When fluorite-type strontium dichloride in Fm-3m, cubic is calculated with HSE06+D3 (remark: without LO-TO splitting), the ω_max(Γ) is 191 cm-1. We ran HSE06 on rock-salt SmTe in Fm-3m (4f electrons in the valence) and found that its average volume per atom is 36.6 Å3/atom. When fluorite-type strontium difluoride is calculated with SCAN, the a-axis length is 5.758 angstrom. In experiments on it, a = 5.78 Å. We ran MS2 on FeSb2O4 in P42/mbc and found that its net spin moment is 0.00 Bohr magnetons per atom. We ran r²SCAN+U, at 300 K with vibrations on Mn5Si3O12 in Ia-3d and found that its average volume per atom is 10.5 Å3/atom. As measured, it has a volume of 10.40 Å³/atom (diffraction). When cubic trihafnium tetranitride in I-43d, cubic is calculated with HSE06, corrected for spin-orbit coupling, the enthalpy of formation is -1.65 eV/atom. We ran HSEsol on Mo2BC in Cmcm and found that its shear modulus (isotropic average) is 223 GPa, its effective isotropic Young modulus Y is 557 GPa, its isotropic Poisson's ratio is 0.249, its elastic tensor component C11 is 626 GPa, its elastic tensor component C12 is 232 GPa and its elastic tensor component C13 is 243 GPa. Experimentally, it has a Young's modulus of 460 GPa (orthorhombic). We ran LDA on stephanite (Ag5SbS4) (remark: it relaxed far from the starting structure) and found that its average volume per atom is 18.9 Å3/atom. Experimentally, it has a volume of 20.87 Å³/atom (diffraction). When rock-salt AgBr in Fm-3m is calculated with LAK, the enthalpy of formation is -0.61 eV/atom. Experimentally, it has a formation enthalpy of -100 kJ/mol, or -0.518 eV/atom (NaCl type). When cerium(III) nitride in Fm-3m, cubic is calculated with revTPSS, the enthalpy of formation is -1.54 eV/atom. Measurements on it find a formation enthalpy of -78 kcal/mol, or -1.69 eV/atom (298 K). When burnt lime is calculated with HSEsol, the calculated lowest direct bandgap is 5.62 eV. In the lab, it shows a smallest direct gap of 6.88 eV (NaCl structure, 2 K, at X). When powellite (calcium molybdenum oxide) is calculated with HSE06+D3 (remark: the highest polar mode's), the frequency of the q = 0 transverse optical mode is 823 cm-1.